With DFT-HSE06, we obtain for AlGaS3 (Cc, monoclinic) a theoretical band gap E_g of 3.41 eV.

With DFT-r2SCAN, we obtain for ZnRhW2 (Pmma, orthorhombic) a theoretical band gap E_g of 0.00 eV.

Calculations on Bi2Au3Cs3 (P21/m, monoclinic) with DFT-HSE06 yield a theoretical band gap E_g of 1.57 eV.

Calculations on NbV2Se6 (P-31m) with r2SCAN+rVV10 yield a theoretical band gap E_g of 0.00 eV.

Calculations on RuTlO3 (R-3, rhombohedral) with DFT-HSE06 yield a theoretical band gap E_g of 1.22 eV.

Calculations on LaGa2Al2 (I4/mmm) with DFT-r2SCAN yield a theoretical band gap E_g of 0.00 eV.

Calculations on InMnO3 (Cc, monoclinic) with DFT-r2SCAN yield a theoretical band gap E_g of 0.00 eV.

Calculations on ScCoCuF7 (P-1, triclinic) with r2SCAN+U yield a theoretical band gap E_g of 0.89 eV.

With DFT-HSE06, we obtain for GdIBr (R3m) a theoretical band gap E_g of 0.91 eV.

Calculations on Co2LaAs3 (Cmcm, orthorhombic) with r2SCAN+rVV10 yield a theoretical band gap E_g of 0.00 eV.

Calculations on SnV2O4 (P21/c) with r2SCAN+U+rVV10 yield a theoretical band gap E_g of 1.00 eV.

Calculations on Ni3MnFe2O8 (Imma) with DFT-HSE06 yield a theoretical band gap E_g of 2.48 eV.

With an optimally tuned hybrid with spin-orbit coupling, we obtain for BaCu2S2 (I4/mmm) a theoretical band gap E_g of 1.58 eV. Measurements on BaCu2S2 (α, Pnma) find a band gap of 2.3 eV.

Calculations on Cs3Bi2CuS5 (R3m) with r2SCANh yield a theoretical band gap E_g of 0.89 eV.

Calculations on Fe2Ca5N6 (C2/c, monoclinic) with DFT-r2SCAN yield a theoretical band gap E_g of 0.08 eV.

Calculations on Sn2Cu3O5 (P1, triclinic) with r2SCAN+rVV10 yield a theoretical band gap E_g of 0.88 eV.

With r2SCAN+rVV10, we obtain for PdAs2S4 (C2/c, monoclinic) a theoretical band gap E_g of 1.16 eV.

With GW (G₀W₀@r2SCAN), we obtain for InAgS2 (R-3m, rhombohedral) a theoretical band gap E_g of 0.84 eV. Experimentally, InAgS2 (phase not stated) has a band gap of 1.9 eV (300 K, thermal gap).

Calculations on MoMn2O6 (Aea2, orthorhombic) with r2SCAN+U yield a theoretical band gap E_g of 1.03 eV.

With DFT-HSE06, we obtain for CsAgI2 (I4/mcm) a theoretical band gap E_g of 3.69 eV.

With DFT-HSE06, we obtain for Mn4MgTe5 (I4/mmm, tetragonal) a theoretical band gap E_g of 0.74 eV.

With DFT-r2SCAN, we obtain for GaAuBaSe3 (P4/mcc, tetragonal) a theoretical band gap E_g of 1.59 eV.

With DFT-HSE06, we obtain for AuAgTe (I4122, tetragonal) a theoretical band gap E_g of 0.75 eV.

With DFT-HSE06, we obtain for CrScS3 (P6322, hexagonal) a theoretical band gap E_g of 1.95 eV.

Calculations on VNbO4F2 (P1, triclinic) with r2SCAN+rVV10 yield a theoretical band gap E_g of 2.20 eV.

Calculations on TiSrBaF6 (C2/m, monoclinic) with r2SCAN+U yield a theoretical band gap E_g of 1.64 eV.

With DFT-HSE06, we obtain for MnSiN2 (I-42d) a theoretical band gap E_g of 3.44 eV. Measurements on MnSiN2 (Pna21) find a band gap of 3.5 eV (powder, diffuse reflectance).

Calculations on Fe5Zn4CsS12 (P1, triclinic) with DFT-r2SCAN yield a theoretical band gap E_g of 1.18 eV.

Calculations on SnCoSi2 (P-3m1, trigonal) with DFT-r2SCAN yield a theoretical band gap E_g of 0.00 eV.

Calculations on Bi2Ga4O10 (P21/c, monoclinic) with HSE06+D3 yield a theoretical band gap E_g of 4.09 eV.

Calculations on BiGdO3 (Cc, monoclinic) with DFT-HSE06 yield a theoretical band gap E_g of 2.78 eV. Experiment gives BiGdO3 (fluorite-type cubic, Fm-3m) a band gap of 2.25 eV (powder, UV-Vis diffuse reflectance).

With PBE0, we obtain for LaCs2F5 (Cmcm, orthorhombic) a theoretical band gap E_g of 8.83 eV.